{"compound": "LiY2RuO6 (lithium yttrium ruthenium oxide)", "space_group": "P21/c", "system": "on the lattice of LiLa2RuO6", "method": "GGA-PBEsol", "magnetic moment per atom [μ_B/atom]": 0.30}
{"compound": "CaCdPH", "space_group": "R-3m", "system": "on the lattice of CaZnPH", "method": "GGA-PBEsol", "c33 [GPa]": 106.7, "c44 [GPa]": 54.06, "VRH Poisson's ratio": 0.281, "polycrystalline longitudinal sound velocity [km/s]": 5.666, "polycrystalline shear wave velocity [km/s]": 3.127, "Debye temperature ΘD from the average sound velocity [K]": 410.4}
{"compound": "Lu2V2O7 (lutetium vanadium oxide)", "space_group": "Fd-3m", "system": "on the lattice of Lu2Zr2O7", "method": "GGA-PBEsol", "calculated band-gap energy [eV]": 0.00}
{"compound": "infinite-layer GdNiO2", "system": "at 4 GPa", "method": "HSE", "electronic density of states near the Fermi level (within about 0.2 eV) [states/eV per atom]": 0.077, "spin polarization near EF [%]": 78.71, "maximum site-projected spin moment [μB]": 6.978}
{"compound": "Pb2SnTi3O9", "space_group": "Cmmm", "method": "GW (G0W0@r2SCAN)", "calculated band-gap energy [eV]": 2.69}
{"compound": "Cr3Au intermetallic", "space_group": "Pm-3n", "system": "on the lattice of V3Au", "method": "r2SCAN+rVV10", "remark": "doubtful", "spin polarization near EF [%]": -3.87}
{"compound": "ordered In0.5Ga0.5P", "space_group": "P3m1", "system": "+1.5% biaxial strain in the (0001) plane", "method": "GLLB-SC", "me* [m₀]": 0.12, "expt.": "In0.5Ga0.5P (alloy, F-43m): electron mass = 0.092 m_e (film, optically detected cyclotron resonance)"}
{"compound": "Zn4O3S", "space_group": "I-42m", "system": "+1.6% uniaxial strain along [110], other dimensions held", "method": "HSE", "average nearest-neighbor distance [angstrom]": 2.045, "shortest bond length from O to its first coordination sphere [angstrom]": 2.004, "longest O bond length in the first coordination shell [angstrom]": 2.035}